{"formula": "WCa3O6", "sg": "#14", "case": "+0.8% biaxial strain parallel to (001)", "measured": "unstrained WCa3O6 (P21/c): volume 12.91 Å³/atom (diffraction)", "xc": "DFT (PBE)", "cell volume per atom [Å3/atom]": 13.4}
{"formula": "orthorhombic perovskite PbBaO3", "case": "under uniaxial strain of -1% in the [100] direction", "xc": "GLLB-SC", "remark": "doubtful: the differences between the cells may be largely numerical noise or rounding", "hole eff. mass (directional harmonic avg.) [mₑ]": 0.663}
{"formula": "berlinite (AlPO4)", "xc": "PBE+D3(BJ)", "conduction-band effective mass [mₑ]": 0.52}
{"formula": "Ni3Ti3GeSi2", "sg": "#174", "xc": "r2SCAN meta-GGA", "remark": "doubtful: it includes the strain energy of another functional's geometry", "heat of formation [eV atom⁻¹]": -0.77}
{"formula": "GaS", "case": "sheet", "xc": "HSE03", "theoretical energy gap [eV]": 3.09}
{"formula": "Cu", "sg": "Fm-3m", "measured": "C44 75.4 GPa (cubic, single crystal, 298 K), Poisson's ratio 0.34 (fcc, 293 K), longitudinal speed of sound 4800 m/s (298 K, approximate typical value), transverse speed of sound 2.26 km/s (polycrystal, 293 K), Debye temperature 315 K (3-layer polytype, calorimetric, Debye curve fitted where Cm = half of 3R)", "xc": "DFT (PBEsol)", "elastic stiffness coefficient c44 [GPa]": 92.31, "Hill-averaged Poisson ratio": 0.341, "polycrystalline longitudinal elastic wave velocity v_l [km/s]": 5.126, "S-wave velocity of the polycrystalline material [km/s]": 2.516, "elastic Debye temperature θ_D [K]": 374.5}
{"formula": "Co3Hf3GeSi2", "sg": "#189", "xc": "SevenNet-0 (machine-learned potential)", "cell volume per atom [Å3/atom]": 14.8}
{"formula": "Hg2BaSi2S7", "sg": "#7", "xc": "HSE06@PBE", "theoretical energy gap [eV]": 2.92}
{"formula": "Mo3ZrS8", "sg": "#25", "case": "-1.2% biaxial strain parallel to (010)", "xc": "PBE+D3(BJ)", "first-shell Zr bond distance (max.) [angstrom]": 2.542, "strain perpendicular to the (010) plane [%]": 0.420}
{"formula": "Cd2SSe", "sg": "R3m", "case": "+3.6% shear strain between [11-20] and [0001]", "xc": "DFT (PBE)", "mean distance to the closest neighbouring atom [angstrom]": 2.596, "shortest Se–X distance (X in the first shell) [angstrom]": 2.653, "first-shell Se bond distance (max.) [angstrom]": 2.685}
{"formula": "Ti3C2 MXene", "sg": "#194", "xc": "MACE-MPA-0 (machine-learned potential)", "cell volume per atom [Å3/atom]": 12.6}
{"formula": "CoSnPF", "sg": "#123", "xc": "DFT (PBE)", "elastic stiffness coefficient c12 [GPa]": 34.78, "elastic stiffness coefficient c13 [GPa]": 32.26, "elastic stiffness coefficient c33 [GPa]": 254.6, "elastic stiffness coefficient c44 [GPa]": 16.29, "largest atomic spin magnetic moment [Bohr magnetons]": 1.845, "Hill-averaged Poisson ratio": 0.295}